Formula & Symmetry & Case & observed & Theory & Remark & Result \\
\hline
C15 Co2Ti & - & manganese substitutional on cobalt (Mn_Co), substitution level 1/16 & - & DFT-PBEsol & - & lattice constant a 6.558 Å; mean distance from the doped site to its 6 nearest neighbours 2.292 Å; change in volume per atom 0.244 % \\
Cu2SrSiS4 & I-42m & - & Cu2SrSiS4 (trigonal): density = 3.825 g/cm³ (from X-ray cell) & DFT-HSE06 & - & lattice constant a 6.247 Å; lattice constant c 8.212 Å; density 3.845 g/cm³; mean distance to the nearest neighbour 2.299 Å; shortest distance between two atoms 2.123 Å \\
Bi3SbSeTe5 & R3m & arsenic substitutional on selenium (As_Se), substitution level 1/4 & - & r2SCAN+D3(BJ) & - & lattice constant a 4.306 Å; lattice constant c 61.38 Å; mean distance from the doped site to its 3 nearest neighbours 2.854 Å; change in volume per atom -1.392 % \\
Ag3Pt3Te8 & R-3m & phosphorus substitutional on tellurium (P_Te) (next to 1 Ag and 3 Pt), substitution level 1/16 & - & DFT-r2SCAN & - & lattice constant a 8.072 Å; lattice constant c 20.06 Å; mean distance from the doped site to its 4 nearest neighbours 2.480 Å; change in volume per atom -2.385 % \\
BaH4O2I2 & C2/c & - & - & DFT-HSE06 & - & lattice constant a 11.20 Å; lattice constant b 7.648 Å; lattice constant c 8.702 Å \\
Ta5Nb2Ni6 & R-3m & - & - & DFT-r2SCAN & - & lattice constant a 4.893 Å; lattice constant c 26.82 Å; density 12.92 g/cm³; mean distance to the nearest neighbour 2.563 Å; shortest distance between two atoms 2.406 Å \\
MoLa2MgO6 & R-3 & - & - & DFT-r2SCAN & - & lattice constant a 5.682 Å; lattice constant c 13.47 Å \\
BaAu2GaAl & Cmme & - & - & DFT-PBEsol & - & lattice constant a 6.529 Å; lattice constant b 6.535 Å; lattice constant c 10.37 Å \\
MoWS2Se2 & P-6m2 & - & - & HSE06+D3 & - & lattice constant a 3.200 Å; lattice constant c 25.64 Å \\
AgCs5Br4 & I4/mmm & potassium substitutional on cesium (K_Cs) (next to 6 Br), K doping level: 10% & - & DFT-HSE06 & - & lattice constant a 5.217 Å; lattice constant c 36.84 Å; mean distance from the doped site to its 6 nearest neighbours 3.589 Å; change in volume per atom -2.147 % \\
InSc2MgN & P4/mmm & - & - & DFT-r2SCAN & - & lattice constant a 4.452 Å; lattice constant c 4.344 Å \\
ordered Ga0.625Al0.375Sb & Amm2 & silicon substitutional on aluminum (Si_Al) (site 2 of 2), substitution level 1/6 & - & DFT-r2SCAN & - & lattice constant a 4.369 Å; lattice constant b 17.41 Å; lattice constant c 12.28 Å; mean distance from the doped site to its 4 nearest neighbours 2.651 Å; change in volume per atom 0.387 % \\
Pd7Mn & Fm-3m & - & - & DFT-PBEsol & not the ground state & lattice constant a 7.740 Å \\
Pt9Zr2Y & P4/mmm & - & - & DFT-r2SCAN & - & lattice constant a 4.046 Å; lattice constant c 12.14 Å \\
AlSc2YN4 & R-3m & - & - & DFT-r2SCAN & - & lattice constant a 3.187 Å; lattice constant c 31.09 Å \\
ordered Mg7In0.5Ga0.5 & P4/mmm & - & - & DFT-r2SCAN & - & lattice constant a 6.288 Å; lattice constant c 8.882 Å \\
LaB2C & R-3m & tantalum substitutional on lanthanum (Ta_La) (3-fold site), substitution level 1/6 & - & DFT-r2SCAN & - & lattice constant a 6.642 Å; lattice constant c 11.54 Å; mean distance from the doped site to its 3 nearest neighbours 2.178 Å; change in volume per atom -5.553 % \\
Mo2FeB2 & P4/mbm & - & a = 5.79, c = 3.146 Å (powder XRD) & DFT-r2SCAN & - & lattice constant a 5.768 Å; lattice constant c 3.140 Å \\
Nb2Pd & P4/nmm & - & - & DFT-r2SCAN & - & lattice constant a 3.305 Å; lattice constant c 9.339 Å \\
In7As3Sb4 & R3m & - & - & DFT-r2SCAN & - & lattice constant a 4.505 Å; lattice constant c 77.18 Å \\
wurtzite-derived MgGeN2 & - & cobalt substitutional on germanium (Co_Ge), substitution level 1/8 & - & DFT-HSE06 & - & lattice constant a 5.508 Å; lattice constant b 6.592 Å; lattice constant c 5.166 Å; mean distance from the doped site to its 4 nearest neighbours 1.880 Å; change in volume per atom 0.217 % \\
Ga12In6As17Te & R3m & - & - & DFT-r2SCAN & - & lattice constant a 12.44 Å; lattice constant c 20.31 Å \\
rock salt InAs & - & zirconium substitutional on indium (Zr_In), substitution level 1/16 & - & DFT-PBEsol & - & lattice constant a 5.649 Å; mean distance from the doped site to its 6 nearest neighbours 2.762 Å; change in volume per atom -0.361 % \\
Bi3Hg4K & P4/mmm & - & - & DFT-PBEsol & - & lattice constant a 5.660 Å; lattice constant c 7.845 Å; density 9.702 g/cm³; mean distance to the nearest neighbour 3.100 Å; mean distance from Bi to its 5 nearest neighbours 3.056 Å \\
magnetite (Fe3O4) & Fd-3m & Br substituting for O, 1 in 16 & - & DFT-r2SCAN & - & lattice constant a 8.574 Å; mean distance from the doped site to its 4 nearest neighbours 2.538 Å; change in volume per atom 4.452 % \\
monoclinic In2Ge2O7 & - & - & a = 6.647, b = 8.773, c = 4.918 Å (300 K, X-ray diffraction, on the paper's own axes) & DFT-HSE06 & - & lattice constant a 6.678 Å; lattice constant b 8.843 Å; lattice constant c 4.951 Å \\
Te2O3F2 & P-1 & selenium substitutional on oxygen (Se_O) (site 3 of 3), substitution level 1/12 & - & HSE06+D3 & - & lattice constant a 5.716 Å; lattice constant b 6.217 Å; lattice constant c 7.080 Å; mean distance from the doped site to its 2 nearest neighbours 2.575 Å; change in volume per atom 10.51 % \\
AlAgO2 & Pna21 & zirconium substitutional on aluminum (Zr_Al), substitution level 1/8 & - & DFT-r2SCAN & - & lattice constant a 5.496 Å; lattice constant b 7.017 Å; lattice constant c 5.504 Å; mean distance from the doped site to its 4 nearest neighbours 1.967 Å; change in volume per atom 4.205 % \\
Zr5Sn3S & P63/mcm & - & - & DFT-r2SCAN & - & lattice constant a 8.556 Å; lattice constant c 5.992 Å \\
TiMn2 & Fd-3m & Fe substituting for Mn, 1 in 16 & - & DFT-r2SCAN & doubtful & lattice constant a 6.938 Å; mean distance from the doped site to its 6 nearest neighbours 2.422 Å; change in volume per atom 5.940 % \\
CaSrNI & R3m & scandium substitutional on calcium (Sc_Ca), substitution level 1/7 & - & DFT-r2SCAN & - & lattice constant a 3.881 Å; lattice constant c 22.47 Å; mean distance from the doped site to its 3 nearest neighbours 2.161 Å; change in volume per atom -1.687 % \\
La3TaO7 & P-1 & Cl substituting for O (site 6 of 7), 1 in 28 & - & DFT-HSE06 & - & lattice constant a 6.687 Å; lattice constant b 6.929 Å; lattice constant c 7.819 Å; mean distance from the doped site to its 4 nearest neighbours 2.837 Å; change in volume per atom 2.491 % \\